Simulation summary

In the lab, CaSe (Fm-3m) shows a band gap of 3.85 eV. HSE06@PBE gives rock-salt CaSe (No. 225) a calculated electronic band gap of 3.16 eV.

As measured, SiC (4H, P63mc) at ambient pressure has a band gap of 3.26 eV (below 5 K). GW (G0W0 from PBE) gives 4H-SiC (No. 186) (at 6 GPa) a calculated electronic band gap of 3.09 eV.

hybrid DFT (HSE06) predicts that PbSn4SeTe4 (No. 107) (remark: doubtful: the step to a band edge, which was taken from another method's bands, may not hold here) has a calculated electronic band gap of 0.40 eV.

PBE0 gives SnSiO4 (No. 109) a calculated electronic band gap of 4.69 eV.

As measured, SnSSe (alloy, P-3m1) has a band gap of 1.59 eV (nanostructure, diffuse reflectance). r²SCANh gives SnSSe (No. 156) (+1.6% biaxial strain in the (0001) plane) a calculated electronic band gap of 1.24 eV.

revPBE+D3(BJ) predicts that GeInSbSe4 (R3m) has a calculated electronic band gap of 0.00 eV.

DFT (PBEsol) predicts that Ag11CuSn4 (No. 38) (+1.6% biaxial strain in the (001) plane) has a calculated electronic band gap of 0.00 eV.

GFN1-xTB (tight binding) gives WMoS3Se (No. 156) (remark: doubtful: it relaxed to a cell whose proportions differ from the given one's by over 8%) a calculated electronic band gap of 0.71 eV.